BaSiN2 [I-42d] by HISS → calculated direct band gap 4.181 eV [measured: BaSiN2 (Cmce): optical gap 4.1 eV (roughly, at an unstated temperature)]
InAl5As3Sb3 [P3m1] by HSE06 → calculated direct band gap 1.044 eV